1. κ-Fe3AlC (space group Pm-3m), under uniaxial strain of +1.5% in the [001] direction: DFT-PBEsol density 6.638 g/cm³, mean distance to the nearest neighbour 2.011 Å, shortest distance from C to its first shell of neighbours 1.851 Å, longest distance from C to its first shell of neighbours 1.884 Å, mean transverse strain -0.269 %
2. Zn2NCl (space group R3m), +1% (0001) biaxial strain: PBE+D3 energy relative to the unstrained cell 1.994 meV/atom, mean in-plane stress, positive in tension 1.872 GPa
3. K2Si2O5 (space group I41/a): DFT-PBEsol electron effective mass 0.52 electron masses
4. ordered CuAlSe1.5Te0.5 (space group C2), under uniaxial strain of +1.6% in the [100] direction: DFT (LDA) calculated smallest direct gap 0.641 eV
5. ordered Hf1.5Ti0.5AlC (space group P-3m1), -0.75% (0001) biaxial strain: PET-OMAD-S (machine-learned potential) volume 15 Å³ per atom
6. δ-V2O5 (space group C2/c): DFT-PBE mean distance from the V site to its 6 nearest neighbours 1.931 Å
7. ordered Cd0.5Hg0.5Se0.5Te0.5 (space group P3m1), under uniaxial strain of -1% in the [0001] direction: DFT (r2SCAN) energy relative to the unstrained cell 0.602 meV/atom, uniaxial stress, positive in tension -0.549 GPa
8. rutile SnO2: hybrid DFT (HSE06) calculated band gap 2.4 eV; vs expt.: band gap 3.7 eV (rutile, 0 K)
9. BaGe6N8 (space group Imm2): HSE06@PBE calculated smallest direct gap 4.588 eV
10. TiTaGeSi3 (space group C222): DFT-PBE (remark: doubtful: it includes the strain energy of another functional's geometry) formation energy -0.4 eV per atom
11. ordered Sr0.5Ca0.5RuO3 (space group Imm2): vdW-DF-C09 density of states within about 0.2 eV of the Fermi level 0.587 states/eV per atom, spin polarisation near the Fermi level -17.76 %, largest spin moment on one atom 1.170 μB
12. PdNi2 (space group I4/mmm), FM state: DFT-PBE lattice constant a 2.656 Å, lattice constant c 10.62 Å, density 9.927 g/cm³, mean distance to the nearest neighbour 2.516 Å
13. InAl3NAs3 (space group Cm): optB88-vdW density of states within about 0.4 eV of the Fermi level 0.055 states/eV per atom
14. AlVC2 (space group P3m1), +1% biaxial strain in the (0001) plane: DFT-PBEsol strain normal to the (0001) plane -0.564 %
15. SnSi2O6 (space group C2), applied [001]–[010] shear of +5.4%: rigid-ion Morse (force field) energy relative to the unstrained cell 2.074 meV/atom, shear stress 0.907 GPa
16. alpha-Si3N4, +1% (11-20) biaxial strain: DFT (r2SCAN) electron effective mass 0.66 electron masses; vs expt.: Si3N4 (amorphous): electron mass 0.5 m_e (film, approximate value)
17. ordered HfS1.25Se0.25Te0.5 (space group P3m1), under 2 GPa: rev-vdW-DF2 volume 23 Å³ per atom
18. MnCoPtNi (space group Pmmm): optB88-vdW density of states within about 0.2 eV of the Fermi level 1.094 states/eV per atom, spin polarisation near the Fermi level 35.00 %, largest spin moment on one atom 2.845 μB
19. RbLiSn2Cl6 (space group P4/mmm), at 3 GPa: HSE06@PBE calculated band gap 0.8 eV
20. YSc2InN4 (space group Cmme): DFT-PBEsol electron effective mass 0.27 electron masses
21. SnGe2S3 (space group Cm): DFT-PBEsol density 4.762 g/cm³, mean distance to the nearest neighbour 2.568 Å, lattice constant a 12.84 Å, lattice constant b 3.858 Å, lattice constant c 5.548 Å, β of the conventional cell 113.9 °
22. ordered In0.875Ga0.125As0.125Sb0.875 (space group R3m), under uniaxial strain of +1.2% in the [0001] direction: DFT-PBE mean transverse strain -0.258 %
23. PtCu3 (space group C2/m): DFT (r2SCAN) shortest distance from Cu to its first shell of neighbours 2.543 Å, longest distance from Cu to its first shell of neighbours 2.732 Å
24. BaSr2Zr3O9 (space group P4/mmm): rigid-ion Morse (force field) (remark: without LO-TO splitting) highest zone-center phonon 879 cm⁻¹
25. KTaO3 (space group Pm-3m): DFT-PBEsol mean electronic relative permittivity 5.553, long-wavelength refractive index (mean over directions) 2.356, birefringence (extraordinary less ordinary index) 0.000; vs expt.: electronic permittivity 4.3 (single crystal, infrared reflectivity), refractive index 2.24 (cubic perovskite, single crystal, paraelectric phase)
26. CuAlBr4 (space group Cmmm): PBEsol0 calculated band gap 1.9 eV; vs expt.: CuAlBr4 (P-42c): optical gap 4.39 eV (powder, diffuse reflectance onset)
27. K3TaNb2O9 (space group Amm2), +4.5% (100) biaxial strain: DFT-PBEsol electron effective mass 0.62 electron masses
28. SnPtS4 (space group P2/m): SevenNet-l3i5+D3(BJ) (machine-learned potential) bulk modulus 43 GPa
29. ordered TiSi0.5Ge0.5 (space group C2/m), -1% (001) biaxial strain: DFT-PBEsol longest distance from Ge to its first shell of neighbours 2.860 Å, strain normal to the (001) plane 0.887 %
30. Al3AsSb2 (space group P3m1): PET-OMAD-S (machine-learned potential) (remark: without LO-TO splitting) highest zone-center phonon 345 cm⁻¹
31. Sn2Si3C4Ge (space group R3m): DFT (LDA) density of states within about 0.2 eV of the Fermi level 0.185 states/eV per atom
32. Na6NiB4O10 (space group P-1): PBE+U lattice constant a 3.841 Å, lattice constant b 7.707 Å, lattice constant c 10.28 Å